Calculated properties

- corundum-type vanadium sesquioxide: r2SCAN+rVV10 atomic volume 9.8 Å³/atom; vs lab value: volume 9.88 Å³/atom (diffraction)
- thallium bismuth telluride [R-3m]: DFT-r2SCAN atomic volume 35.7 Å³/atom